La3YO (Pm-3m), at 2 GPa; DFT (r2SCAN) (remark: without LO-TO splitting); highest optical phonon frequency at Γ: 288 1/cm
AgIn2AlF6 (Fm-3m, #225); DFT (r2SCAN); atomic volume: 15.3 Å³ per atom
ordered Zr0.5Ti0.5C (P4/mmm, #123); DFT-PBEsol; density of states N(E) averaged over approximately EF ± 0.2 eV: 0.161 states/eV per atom; mean Fermi velocity ⟨vF⟩: 4.989 10⁵ m/s; polarization-averaged intraband plasma energy: 3.334 eV; in-plane Drude plasma frequency: 3.304 eV; Drude plasma energy ħω_p along the c axis: 3.394 eV; orientationally averaged ρλ figure of merit: 26.36 10⁻¹⁶ Ω m²
t-HfO2, -3.6% biaxial strain in the (001) plane; hybrid DFT (HSE06); calculated smallest direct gap: 6.463 eV [measured: unstrained HfO2 (monoclinic, P21/c): smallest direct gap 5.61 eV (powder, 300 K, diffuse reflectance)]